Simulation summary

We ran MACE-MPA-0 (machine-learned potential) on intermetallic TiAgAl2 (space group P4/mmm, no. 123) and found that its elastic constant C44 is 91.89 GPa, its Poisson's ratio (Hill average) is 0.254, its longitudinal speed of sound in a polycrystal is 6.226 km/s, its transverse speed of sound in a polycrystal is 3.576 km/s and its elastic Debye temperature is 470.1 K. When cassiterite (tin dioxide) (-0.5% biaxial strain in the (001) plane) is calculated with PBEsol, the mean electron effective mass is 0.18 m_e. In the lab, unstrained SnO2 (P42/mnm) shows an electron mass of 0.3 m_e (density-of-states). When ordered Hf0.5Ti0.5Si2 (space group F222, no. 22) is calculated with PBEsol, the longitudinal speed of sound in a polycrystal is 6.835 km/s, the transverse speed of sound in a polycrystal is 4.181 km/s and the elastic Debye temperature is 559.6 K. When intermetallic Al2NbRu3 (space group P4/mmm, no. 123) is calculated with PBE (remark: doubtful: it includes the strain energy of another functional's geometry), the formation energy is -0.60 eV/atom. We ran GW (G0W0@PBE) on AlBN2 (space group P-4m2, no. 115) and found that its calculated band gap is 4.03 eV. When zinc selenide (ZnSe) is calculated with PBE, the volume is 23.6 Å³/atom. In the lab, it shows a volume of 22.76 Å³/atom (diffraction). When wurtzite ZnO (space group P63mc) (at 8 GPa) is calculated with HSE06@PBE, the calculated smallest direct gap is 2.691 eV. When ZnO (P63mc) at ambient pressure is measured, the band gap is 3.37 eV (300 K). When NiAs-type PtSb is calculated with PBEsol (remark: doubtful), the resistivity from phonons at 300 K (along c) is 20.74 μΩ cm and the electron-phonon coupling constant λ is 0.616. We ran PBEsol on ordered Zr0.5Ti0.5N (space group P4/mmm, no. 123) (1 + 1 superlattice) and found that its density of states within about 0.4 eV of the Fermi level is 0.407 states/eV per atom, its Drude plasma energy (mean over directions) is 7.842 eV, its Drude plasma energy (in the basal plane) is 7.834 eV, its Drude plasma energy (along c) is 7.858 eV, its resistivity times mean free path, ρλ (mean over directions) is 6.342 10⁻¹⁶ Ω m² and its resistivity times mean free path, ρλ (in the basal plane) is 6.365 10⁻¹⁶ Ω m². We ran BLYP on intermetallic IrAu (space group P-6m2, no. 187) (remark: doubtful: it includes the strain energy of another functional's geometry) and found that its formation energy is 0.53 eV/atom. We ran MACE-MPA-0 (machine-learned potential) on cubic Laves phase W2Zr (+0.5% biaxial strain in the (110) plane) and found that its volume is 18.9 Å³/atom. In the lab, unstrained W2Zr (Fd-3m) shows a volume of 18.40 Å³/atom (diffraction). When cadmium telluride (CdTe) (-1.5% biaxial strain in the (110) plane, other dimensions held) is calculated with PBEsol, the hole mass (harmonic mean over directions) is 0.143 m_e, the energy relative to the unstrained cell is 4.847 meV/atom and the mean in-plane stress, positive in tension is -1.484 GPa. Experiment gives unstrained CdTe (zincblende, F-43m) a hole mass of 0.63 m_e (300 K). We ran PBEsol on AlB2-type scandium diboride (at 20 GPa) and found that its density of states within about 0.2 eV of the Fermi level is 0.290 states/eV per atom, its mean Fermi velocity is 6.302 10⁵ m/s, its shear modulus (Hill average) is 244.9 GPa, its Young's modulus (Hill average) is 565.9 GPa, its elastic constant C11 is 635.1 GPa and its elastic constant C12 is 89.92 GPa. When ScB2 (P6/mmm) at ambient pressure is measured, the Young's modulus is 480 GPa (experiment quoted from Levchenko et al.). When MoWC (space group Pmn21) is calculated with r²SCAN, the bulk modulus is 329 GPa. When B1 hafnium nitride is calculated with SevenNet-l3i5 (machine-learned potential), the volume is 11.7 Å³/atom. As measured, it has a volume of 11.53 Å³/atom (diffraction). We ran PBE on antifluorite lithium oxide (+0.75% shear strain between [001] and [110]) (remark: without LO-TO splitting) and found that its highest zone-center phonon frequency is 525 cm-1. Experiment gives unstrained Li2O (antifluorite, Fm-3m) a highest zone-centre phonon of 520 cm⁻¹ (powder, Raman spectroscopy). We ran PBEsol on In (space group I4/mmm) (-2.4% uniaxial strain along [100]) (remark: doubtful: the k-mesh, or the interpolation on it, may be too coarse) and found that its mean distance to the nearest neighbour is 3.283 Å and its mean transverse strain is 0.979 %. When CuAg2Sn (space group Fm-3m) is calculated with LAK, the calculated band gap is 0.00 eV. We ran vdW-DF-C09 on the strontium zinc nitride Sr2ZnN2 (space group I4/mmm, no. 139) (+2.25% biaxial strain in the (001) plane) (remark: doubtful) and found that its hole mass (harmonic mean over directions) is 0.760 m_e. When zinc blende aluminum phosphide (+2% biaxial strain in the (001) plane) is calculated with PBEsol, the density is 2.313 g/cm³, the mean distance to the nearest neighbour is 2.383 Å, the shortest distance from Al to its first shell of neighbours is 2.383 Å, the longest distance from Al to its first shell of neighbours is 2.383 Å and the strain normal to the (001) plane is -2.119 %. When unstrained AlP (cubic, F-43m) is measured, the density is 2.4 g/cm³ (300 K). We ran WC on the niobium tin antimonide Nb6SnSb (space group Pm-3, no. 200) (remark: doubtful) and found that its density of states within about 0.4 eV of the Fermi level is 0.813 states/eV per atom. We ran MACE-MPA-0 (machine-learned potential) on cadmium selenide (CdSe) (space group P63/mmc, no. 194) and found that its formation energy is -0.45 eV/atom. In experiments on CdSe (α, P63mc), the formation enthalpy is -143.8 kJ/mol (298.15 K, second law evaluation, transpiration vapour pressure). When AuCu3-type In3Y (-3% biaxial strain in the (001) plane) is calculated with PBEsol, the resistivity times mean free path, ρλ (along c) is 13.60 10⁻¹⁶ Ω m², the energy relative to the unstrained cell is 18.79 meV/atom and the mean in-plane stress, positive in tension is -4.098 GPa. We ran r²SCAN on rock salt titanium carbide (space group Fm-3m, no. 225) (-0.8% biaxial strain in the (001) plane) and found that its density of states within about 0.2 eV of the Fermi level is 0.128 states/eV per atom, its Drude plasma energy (mean over directions) is 3.828 eV, its Drude plasma energy (in the basal plane) is 3.841 eV, its Drude plasma energy (along c) is 3.801 eV, its resistivity times mean free path, ρλ (mean over directions) is 23.19 10⁻¹⁶ Ω m² and its resistivity times mean free path, ρλ (in the basal plane) is 23.08 10⁻¹⁶ Ω m².